A (111) slab of alpha-Ge (d_slab = 16.6 Å, hydrogen termination) was studied in PBE, where its E_vac − E_CBM equals 4.24 eV.
A (001) slab of sanmartinite (ZnWO4) (7.5 Å thick) was studied in HSE06@PBE, where its E_vac − E_CBM equals 4.18 eV.
Within r2SCAN, a (10-10) slab of hexagonal diamond (C) (d_slab = 13.1 Å, hydrogen termination) is found to have an E_vac − E_CBM of 0.50 eV.
Within r2SCAN+D3(BJ), a 2D form of berndtite (SnS2) (space group P-3m1) (layer count 3) is found to have an E_vac − E_CBM of 5.17 eV. When SnS2 (P-3m1) is measured, the electron affinity is 4.16 eV (single crystal, 300 K, slight surface contamination, possible band bending, XPS and IPES).
Within PBEsol, a 2D form of 2H-WS2 (1 monolayer) is found to have an E_vac − E_CBM of 3.87 eV. As measured, WS2 (R3m) has an electron affinity of 3.62 eV (film, 1 layer, inverse photoemission with UPS).
Within LDA, a 2D form of PtS2 (space group P-3m1) (1 monolayer) is found to have an E_vac − E_CBM of 4.51 eV.
Within HSE06@PBE, a (11-20) slab of GaAl2As3 (space group P3m1) (6.0 Å thick) is found to have an E_vac − E_CBM of 4.78 eV.
Within WC, the (110) surface of HfZrO4 (space group I41/a) (7.2 Å film) is found to have an E_vac − E_CBM of 2.42 eV.
A 2D form of beta-ZrNCl (layer count 2) was studied in r2SCAN, where its E_vac − E_CBM equals 4.72 eV.
Within LDA, a sheet of SnGe3I8 (space group R-3m) (2 layers) is found to have an E_vac − E_CBM of 3.91 eV.
Within PW91, a (010) slab of GaAl3PSb3 (space group Cm) (8.5 Å thick) is found to have an E_vac − E_CBM of 4.01 eV.
Within HSE06@PBE, a 2D form of Mo4Se7S (space group R3m) (layer count 2) (remark: doubtful) is found to have an E_vac − E_CBM of 3.47 eV.
A (010) slab of Ta2O5 (space group Pmmn) (13.1 Å thick) was studied in r2SCAN, where its E_vac − E_CBM equals 4.32 eV. In experiments on Ta2O5 (phase not stated), the electron affinity is 3.3 eV.
Within PBE+D3(BJ), a (11-20) slab of GaAlN2 (space group P3m1) (7.9 Å thick) is found to have an E_vac − E_CBM of 3.48 eV.
Within r2SCAN, a (100) slab of GaB2N3 (space group Imm2) (8.2 Å thick) is found to have an E_vac − E_CBM of 3.44 eV.
Within revPBE+D3(BJ), a sheet of delta-GaSe (space group P63mc) (1 layer) is found to have an E_vac − E_CBM of 3.52 eV. Experimentally, GaSe (phase not stated) has an electron affinity of 3.35 eV.